Computed values

Formula  Space group  Case  Method  Remark  Calculated direct gap Eg,dir [eV]  measured
TaNbO5  Pm, No. 6  -1.5% axial strain in the [100] direction  PBE0  -  4.316  -
rock-salt NaF  Fm-3m  at 8 GPa  GW (G0W0@PBE)  -  11.71  NaF (Fm-3m) at ambient pressure: band gap 11.5 eV (approximate)
InScAl2O6  P2_1/c, No. 14  -  PBEsol  -  2.564  -
InGaPAs  I2_12_12_1, No. 24  -  HSE06@PBE  -  1.129  -
W3TeO12  Pmmm  -  PBE  -  1.300  -
ordered SnS1.5Se0.5  Pmc2_1, No. 26  [010] axis strained by +2%, remaining dimensions unchanged  PBE+D3(BJ)  -  0.892  -
Li2SrTa2O7  I4/mmm  -  GW (G0W0@PBE)  -  4.161  Li2SrTa2O7 (Cmcm): optical gap 3.9 eV (roughly, at an unstated temperature, by diffuse reflectance, on a powder)
LiBiPb2O6  R3, No. 146  -0.5% (0001) biaxial strain  vdW-DF-C09  -  0.983  -
WSeS  P-6m2, No. 187  +1.2% (0001) biaxial strain  PBE+D3(BJ)  -  1.368  WSeS (alloy, P63/mmc): optical gap 1.77 eV (1 layer, micro-photoluminescence peak)
BN  P-6m2  -  non-SCC DFTB+LJ (tight binding)  -  3.937  BN (hexagonal (layered), P63/mmc): smallest direct gap 6.42 eV (film, 300 K, photocurrent excitation spectroscopy)
ZnH2O2  -  sheet  HSE06  -  3.792  -
Hf2S3O  P2_1, No. 4  +2.4% (001) biaxial strain  HSE06@PBE  -  2.625  -
MgCdZn2Te4  Cm, No. 8  -1.5% (001) biaxial strain  GLLB-SC  -  2.101  -
monoclinic ZnWO4  -  [100] axis strained by +1.5%, remaining dimensions unchanged  LDA  -  2.830  -
ZrTiSn2S8  -  sheet, +0.75% biaxial strain in its plane  HSEsol  -  1.814  -
Sn2SiGeO8  Pmmm, No. 47  -0.5% (001) biaxial strain  AM05  -  0.544  -
YGaAlN3  Imm2, No. 44  -  r²SCAN  -  1.819  -
hexagonal La2O2S  P-3m1, No. 164  +4.5% shear, axes [11-20] and [1-100]  HSE06@PBE  -  4.720  -
Cs2YAsSe  P-6m2, No. 187  (0001) in-plane biaxial strain of +2%, no out-of-plane cell relaxation  PBE  doubtful: the gap is so narrow that the bands may be crossed or inverted  0.197  -
MgSnZn2O4  Cm, No. 8  +1.5% axial strain in the [001] direction  rev-vdW-DF2  -  1.638  -
ScAl4BN6  P3m1  at 1.5 GPa  PBE  -  2.432  -
KLaTiO4  P4/nmm  at 7.5 GPa  PBEsol  -  2.636  KLaTiO4 (P4/nmm) at ambient pressure: band gap 4.09 eV (powder)
Sr2HfSnO6  P4/m, No. 83  (001) in-plane biaxial strain of +2%, no out-of-plane cell relaxation  HSE06@PBE  -  5.333  -
B2 TlCl  -  -  HSE06@PBE  -  2.572  smallest direct gap 3.41 eV (CsCl structure, 4.2 K, X6+ to X6-)